{"compound": "FeB-type HfSi", "space_group": "Pnma", "method": "DFT-PBEsol", "lattice constant a [Å]": 6.832, "lattice constant b [Å]": 3.760, "lattice constant c [Å]": 5.204, "density [g/cm³]": 10.27, "mean distance to the nearest neighbour [Å]": 2.569, "shortest distance between two atoms [Å]": 2.451, "observed": "a = 6.889, b = 3.772, c = 5.223 Å (diffraction, on the paper's own axes), density 10.27 g/cm³ (FeB type)"}
{"compound": "VCrO₂Cl₂", "space_group": "Pmm2", "method": "rev-vdW-DF2", "lattice constant a [Å]": 3.255, "lattice constant b [Å]": 3.810, "lattice constant c [Å]": 7.725, "density [g/cm³]": 3.567, "mean distance to the nearest neighbour [Å]": 2.088, "mean spacing of the layers [Å]": 7.725}
{"compound": "zinc-blende Si₀.₅Ge₀.₅", "system": "Si-site Sn (SnSi), 1 in 16", "method": "DFT-PBEsol", "lattice constant a [Å]": 5.589, "mean distance from the doped site to its 4 nearest neighbours [Å]": 2.584, "change in volume per atom [%]": 1.744}
{"compound": "Al8P3As5", "space_group": "R3m", "method": "DFT-PBEsol", "lattice constant a [Å]": 3.961, "lattice constant c [Å]": 77.62}
{"compound": "MgY2Se4", "space_group": "Fd-3m", "method": "DFT-PBE", "lattice constant a [Å]": 11.68, "observed": "a = 11.57 Å (spinel)"}
{"compound": "nickel (Ni)", "system": "substitutional Mn dopant (MnNi), 6.25% Mn", "method": "DFT-PBEsol", "lattice constant a [Å]": 3.475, "mean distance from the doped site to its 12 nearest neighbours [Å]": 2.466, "change in volume per atom [%]": 0.964}
{"compound": "calcium chloride (CaCl₂)", "space_group": "R-3m", "system": "Cl-site Br (BrCl), 1 in 32", "method": "r2SCAN+D3(BJ)", "lattice constant a [Å]": 4.111, "lattice constant c [Å]": 16.91, "mean distance from the doped site to its 3 nearest neighbours [Å]": 2.882, "change in volume per atom [%]": 0.621}
{"compound": "ordered SrSe₀.₅S₀.₅", "space_group": "P4/mmm", "method": "DFT-PBE", "lattice constant a [Å]": 4.375, "lattice constant c [Å]": 6.188}
{"compound": "Cd₂HgSeTe₂", "space_group": "P3m1", "method": "DFT-r2SCAN", "lattice constant a [Å]": 4.562, "lattice constant c [Å]": 11.10, "density [g/cm³]": 6.306, "mean distance to the nearest neighbour [Å]": 2.750, "shortest distance between two atoms [Å]": 2.651}
{"compound": "iron diantimonide (FeSb₂)", "space_group": "I4/mcm", "method": "DFT-PBEsol", "lattice constant a [Å]": 6.279, "lattice constant c [Å]": 5.669}
{"compound": "GeSi9", "space_group": "Cm", "system": "B substituting for Si (site 6 of 9), 5.56% B", "method": "DFT-r2SCAN", "lattice constant a [Å]": 12.60, "lattice constant b [Å]": 3.796, "lattice constant c [Å]": 9.331, "mean distance from the doped site to its 4 nearest neighbours [Å]": 2.065, "change in volume per atom [%]": -4.543}
{"compound": "ThCr2Si2-type BaPd₂As₂", "space_group": "I4/mmm", "method": "DFT-r2SCAN", "lattice constant a [Å]": 4.501, "lattice constant c [Å]": 10.51, "observed": "a = 4.486, c = 10.315 Å (high-temperature form, ThCr2Si2 type)"}
{"compound": "CuRh₂S₄", "space_group": "I4₁/amd", "system": "Cu-site Ag (AgCu), 1 in 4", "method": "DFT-PBEsol", "lattice constant a [Å]": 6.910, "lattice constant c [Å]": 9.819, "mean distance from the doped site to its 4 nearest neighbours [Å]": 2.402, "change in volume per atom [%]": 2.100}
{"compound": "AlIn3P2AsSb", "space_group": "Pm", "system": "Zn substituting for In (next to 1 As, 1 P and 2 Sb), 16.7% Zn", "method": "DFT-r2SCAN", "lattice constant a [Å]": 7.260, "lattice constant b [Å]": 4.113, "lattice constant c [Å]": 7.435, "mean distance from the doped site to its 4 nearest neighbours [Å]": 2.512, "change in volume per atom [%]": -3.709}
{"compound": "TiNb2MoN4", "space_group": "P-6m2", "system": "Sb substituting for Mo, 1 in 4", "method": "DFT-r2SCAN", "lattice constant a [Å]": 2.924, "lattice constant c [Å]": 11.43, "mean distance from the doped site to its 6 nearest neighbours [Å]": 2.282, "change in volume per atom [%]": 2.229}
{"compound": "InGaSeTe", "space_group": "R3m", "system": "Se-site Br (BrSe), 14.3% Br", "method": "PBE+D3(BJ)", "lattice constant a [Å]": 4.081, "mean distance from the doped site to its 3 nearest neighbours [Å]": 2.778, "change in volume per atom [%]": 1.800}
{"compound": "ordered Ga₀.₅Al₀.₅Sb", "space_group": "R3m", "system": "Sb-site Ge (GeSb) (next to 3 Al and 1 Ga), 1 in 14", "method": "DFT-PBE", "lattice constant a [Å]": 4.370, "lattice constant c [Å]": 21.47, "mean distance from the doped site to its 4 nearest neighbours [Å]": 2.489, "change in volume per atom [%]": -1.673}
{"compound": "ZrSnS₄", "space_group": "Imma", "method": "DFT-PBEsol", "lattice constant a [Å]": 7.268, "lattice constant b [Å]": 7.287, "lattice constant c [Å]": 10.47, "density [g/cm³]": 4.052, "mean distance to the nearest neighbour [Å]": 2.549, "shortest distance between two atoms [Å]": 2.547}
{"compound": "thorium oxyselenide (ThOSe)", "space_group": "P4/nmm", "method": "DFT-r2SCAN", "lattice constant a [Å]": 4.039, "lattice constant c [Å]": 7.068, "observed": "a = 4.038, c = 7.019 Å (PbFCl type, X-ray diffraction)"}
{"compound": "YInN₂", "space_group": "P4/nmm", "system": "In-site Sn (SnIn), 1 in 8", "method": "DFT-PBE", "lattice constant a [Å]": 3.445, "lattice constant c [Å]": 9.446, "mean distance from the doped site to its 6 nearest neighbours [Å]": 2.351, "change in volume per atom [%]": 0.398}
{"compound": "Hf₂ZrTi₂N₅", "space_group": "R-3m", "method": "DFT-PBEsol", "lattice constant a [Å]": 3.120, "lattice constant c [Å]": 37.90}
{"compound": "TaNi3", "space_group": "Pmmn", "method": "DFT-PBE", "lattice constant a [Å]": 4.251, "lattice constant b [Å]": 5.115, "lattice constant c [Å]": 4.551, "density [g/cm³]": 11.98, "mean distance to the nearest neighbour [Å]": 2.536, "shortest distance between two atoms [Å]": 2.528, "observed": "a = 4.24, b = 5.1, c = 4.52 Å (diffraction, on the paper's own axes)"}
{"compound": "KLaTi₂O₆", "space_group": "P4/mmm", "method": "DFT-PBEsol", "lattice constant a [Å]": 3.889, "lattice constant c [Å]": 7.812}
{"compound": "lead-tin yellow type I (Pb₂SnO₄)", "space_group": "P4₂/mbc", "system": "Sn-site Al (AlSn), 1 in 4", "method": "DFT-PBE", "lattice constant a [Å]": 8.799, "lattice constant c [Å]": 6.387, "mean distance from the doped site to its 6 nearest neighbours [Å]": 1.982, "change in volume per atom [%]": -4.175}
{"compound": "Mo₄MnPtNi₂", "space_group": "P4/mmm", "method": "DFT-PBEsol", "lattice constant a [Å]": 3.734, "lattice constant c [Å]": 7.628, "density [g/cm³]": 11.73, "mean distance to the nearest neighbour [Å]": 2.602, "mean distance from Mn to its 12 nearest neighbours [Å]": 2.606}
{"compound": "RbKS3", "space_group": "Cmc21", "method": "DFT-PBEsol", "lattice constant a [Å]": 7.365, "lattice constant b [Å]": 10.01, "lattice constant c [Å]": 7.476, "density [g/cm³]": 2.662, "mean distance to the nearest neighbour [Å]": 2.531, "mean distance from K to its 9 nearest neighbours [Å]": 3.337}
{"compound": "CaCu2O3", "space_group": "Pmmn", "method": "DFT-PBE", "lattice constant a [Å]": 4.151, "lattice constant b [Å]": 10.07, "lattice constant c [Å]": 3.660, "density [g/cm³]": 4.671, "mean distance to the nearest neighbour [Å]": 1.943, "mean distance from Ca to its 6 nearest neighbours [Å]": 2.396, "observed": "a = 9.946, b = 4.079, c = 3.46 Å (on the paper's own axes)"}
{"compound": "ordered Sn₀.₂₅Ge₀.₁₂₅Si₀.₆₂₅", "space_group": "Pmm2", "method": "DFT-PBEsol", "lattice constant a [Å]": 4.035, "lattice constant b [Å]": 8.115, "lattice constant c [Å]": 5.745}
{"compound": "CuCr₂Se₄", "space_group": "I4₁/amd", "method": "DFT-PBEsol", "lattice constant a [Å]": 7.230, "lattice constant c [Å]": 10.22}
{"compound": "SrPbNb2O6", "space_group": "Fm-3m", "method": "DFT-r2SCAN", "lattice constant a [Å]": 8.095}
{"compound": "tin monoxide (SnO)", "space_group": "Pmn2₁", "method": "PBE+D3(BJ)", "lattice constant a [Å]": 3.347, "lattice constant b [Å]": 5.717, "lattice constant c [Å]": 3.910}
{"compound": "Heusler TiCo₂Sn", "system": "Sn-site Zn (ZnSn), 1 in 8", "method": "DFT-r2SCAN", "lattice constant a [Å]": 6.027, "mean distance from the doped site to its 8 nearest neighbours [Å]": 2.567, "change in volume per atom [%]": -1.591}